When NbP<sub>2</sub>Ta (Imm2, orthorhombic) (+1% uniaxial deformation along [100], cell otherwise fixed) is calculated with PBE, the mean NN distance is 2.545 Å, the minimum distance from Nb to its nearest neighbors is 2.547 Å and the distance from Nb to its farthest first-shell neighbor is 2.555 Å.
We ran LDA on AsInPd<sub>5</sub> (P4/mmm, tetragonal) (under biaxial strain of -1.5% in the (001) plane) and found that its DOS within ~0.2 eV of E<sub>F</sub> is 0.146 states/eV per atom.
When Li<sub>2</sub>O<sub>6</sub>PSb (R-3, rhombohedral) is calculated with vdW-DF-C09, the electron band mass is 0.65 m0.
When La2TiRuO6 (P4/mmm) is calculated with SevenNet-l3i5 (machine-learned potential), the K<sub>0</sub> is 191 GPa.
We ran PBE on MnSi<sub>2</sub> (I4/mcm, tetragonal) and found that its DOS within ~0.2 eV of E<sub>F</sub> is 0.621 states/eV per atom, its Voigt–Reuss–Hill shear modulus is 114.9 GPa, its aggregate Young's modulus Y (VRH) is 284.9 GPa, its elastic stiffness constant C<sub>11</sub> is 375.3 GPa, its elastic stiffness constant C<sub>12</sub> is 90.89 GPa and its elastic stiffness constant C<sub>13</sub> is 87.09 GPa.
When K2TaNbO6 (Fm-3m) is calculated with PBEsol, the volume per atom is 12.7 Å3/atom.
We ran r²SCAN on an atomically thin sheet of InS (uniaxial Δa/a<sub>0</sub> = -1.2%, with a the shortest lattice vector) and found that its EA is 4.26 eV.
We ran WC on wurtzite GaSb and found that its frequency of the lowest Γ-point optical mode (negative values denote imaginary frequencies) is 37.23 1/cm.
We ran PBEsol on GaInO<sub>4</sub>Zn (R3m, rhombohedral) (under biaxial strain of -1% in the (0001) plane) and found that its perpendicular strain ε<sub>⊥</sub> along the (0001) normal is 0.963 %.
When SSe<sub>7</sub>W<sub>4</sub> (Pm, monoclinic) (under biaxial strain of -1% in the (001) plane) is calculated with GFN1-xTB (tight binding), the computed E<sub>g</sub> is 1.33 eV.
We ran rSCAN on AgIrMoNb (Pmm2, orthorhombic) (at the lattice parameters of WMoIrAg) and found that its DOS within ~0.2 eV of E<sub>F</sub> is 0.697 states/eV per atom and its ⟨v<sub>F</sub>⟩ is 4.030 10⁵ m/s.
When Se<sub>4</sub>TaZr (P-3m1, trigonal) (at the lattice parameters of ZrPtSe<sub>4</sub>) is calculated with PBE+D3(BJ), the DOS within ~0.2 eV of E<sub>F</sub> is 0.505 states/eV per atom, the polarization-averaged intraband plasma energy is 3.147 eV, the unscreened plasma energy in the basal plane is 3.805 eV, the c-axis unscreened plasma energy is 0.872 eV, the product of resistivity and electron mean free path, averaged over directions is 19.28 10⁻¹⁶ Ω m² and the ρ<sub>0λ</sub> within the basal plane is 13.23 10⁻¹⁶ Ω m².
When GeN<sub>4</sub>Si<sub>2</sub> (Pm, monoclinic) (at a pressure of 15 GPa) is calculated with PBEsol, the distance from N to its farthest first-shell neighbor is 1.815 Å and the ΔV/V<sub>0</sub> is -6.073 %.
When CdGeIn<sub>2</sub>O<sub>6</sub> (P-6m2, hexagonal) is calculated with MACE-MPA-0 (machine-learned potential), the elastic stiffness constant C<sub>44</sub> is 34.61 GPa, the Voigt-Reuss-Hill Poisson ratio ν<sub>VRH</sub> is 0.348, the longitudinal wave velocity of the polycrystalline aggregate is 4.381 km/s, the isotropic aggregate V<sub>S</sub> is 2.115 km/s and the Debye temperature from elastic constants is 295.0 K.
When spinel CdCr<sub>2</sub>S<sub>4</sub> (under biaxial strain of +1.5% in the (001) plane) is calculated with PBE, the maximum atom-resolved spin moment is 2.727 Bohr magnetons, the E(ε) − E(0) is 2.619 meV/atom and the average of the two in-plane principal stresses (tension taken as positive) is 1.421 GPa. In the lab, unstrained CdCr2S4 (normal cubic spinel, Fd-3m) shows an ordered moment of 3 μB (single crystal, for Cr, 2 K, SQUID magnetometry).
When an atomically thin sheet of GaInSSe is calculated with PBEsol+D3(BJ) (remark: doubtful), the EA is 4.28 eV.